At the PBE level, Sn5C (space group #156) shows a density of states N(E) averaged over approximately EF ± 0.2 eV of 0.274 states/eV per atom.
At the PBE0@PBE level, wurtzite BN (+3% biaxial strain in the (0001) plane, other dimensions held) shows a calculated smallest direct gap of 10.15 eV. Measurements on BN (hexagonal (h-BN), P63/mmc) find a smallest direct gap of 6.4 eV (film, 300 K, photocurrent spectroscopy).
At the GLLB-SC level, SnSiC2 (space group #156) (on the lattice of PbSiC2) shows a calculated smallest direct gap of 2.271 eV.
According to PBE+U, ZrGeO4 (space group #65) has a softest optical mode frequency at q = 0 (negative if unstable) of 132.8 1/cm.